At the BKS (force field) level, cristobalite silicon(IV) oxide (#92) shows an energy relative to the P6222 structure of 45.38 meV/atom. At the HSE03 level, Sc2InAlO6 (#146) shows a computed band gap of 5.3 eV. According to B3LYP, In2S3 (R-3) has a computed band gap of 1.9 eV. As measured, In2S3 (β, I41/amd) has a band gap of 2.0 eV. According to PBEsol, vanadium(III) nitride (#194) has a volume of 8 Å³/atom. Experiment gives VN (Fm-3m) a volume of 8.82 Å³/atom (293 K, diffraction). At the revPBE+D3(BJ) level, Cd3Hg2S4Se (#160) shows an energy of formation of -0.5 eV/atom. At the r2SCAN level, YSc2Al3N6 (C2/m) (+2% biaxial strain in the (001) plane, other dimensions held) shows a computed band gap of 1.4 eV. At the PBEsol level, CdZnTe2 (#115) (-1.6% uniaxial strain parallel to [001]) shows a volume of 31 Å³/atom. At the PBEsol level, Hf3ZrO8 (#65) shows a volume of 11 Å³/atom. According to SevenNet-l3i5 (machine-learned potential), Hf3Zr2O4N (#160) has a bulk modulus of 268 GPa. At the PET-OMat-S (machine-learned potential) level, MnCo2Ge (#225) (constrained to the MnCo2Si lattice) shows a longitudinal speed of sound in a polycrystal of 6.484 km/s, a transverse speed of sound in a polycrystal of 3.299 km/s and an elastic Debye temperature of 492.6 K. According to CHGNet 0.3.0 (machine-learned potential), V2RuFe (P4/mmm) has a volume of 13 Å³/atom. At the PBEsol level, Ga2AlAs3 (Imm2) (+0.8% uniaxial strain along [010]) shows a computed band gap of 0.8 eV. According to PET-OMAD-S (machine-learned potential), Ta2NbSi6 (#21) has an energy of formation of -0.6 eV/atom. According to SevenNet-l3i5 (machine-learned potential), SnFCl (#129) (constrained to the PbFCl lattice) has a lowest optical phonon at the zone centre (negative if imaginary) of -120.4 cm⁻¹. According to PBEsol, NbZr2TiO8 (C222) has a density of 4.735 g/cm³, a mean distance to the nearest neighbour of 2.010 Å, a lattice constant a of 5.570 Å, a lattice constant b of 10.20 Å, a lattice constant c of 5.570 Å and a mean distance from the Nb site to its 6 nearest neighbours of 2.012 Å. According to LDA, matlockite (PbFCl) (P4/nmm) has a hole mass (harmonic mean over directions) of 1.654 m_e. At the MACE-MPA-0 (machine-learned potential) level, InGaAl2O6 (Cm) shows a bulk modulus of 152 GPa. According to LDA, Pb8SSe4Te3 (#156) has a hole mass (harmonic mean over directions) of 0.841 m_e. At the MACE-MPA-0 (machine-learned potential) level, Cu3NbSe2S2 (#35) ((001)-plane biaxial strain: +1%, cell clamped out of plane) shows an energy relative to the unstrained cell of 1.327 meV/atom and a mean in-plane stress, positive in tension of 0.924 GPa. At the r2SCAN level, 2H-barium manganese trioxide (#194) (magnetic ordering: ferromagnetic) shows a net moment of 0.6 μB/atom. At the GLLB-SC level, HfSn3O8 (I-42m) (on the lattice of HfZr3O8) shows a computed band gap of 3.9 eV. At the MACE-MPA-0 (machine-learned potential) level, Ru6GeSi2 (#189) shows a lowest optical phonon at the zone centre (negative if imaginary) of 56.34 cm⁻¹. At the MS2 level, barium metatitanate (#38) shows a computed band gap of 2.1 eV. In the lab, BaTiO3 (tetragonal, P4mm) shows a band gap of 3.3 eV. At the PBE level, tetragonal zirconium(IV) oxide shows a bulk modulus of 165 GPa. Experiment gives ZrO2 (P21/c) a bulk modulus of 187 GPa (single crystal, average of single-crystal elastic constants from Brillouin scattering).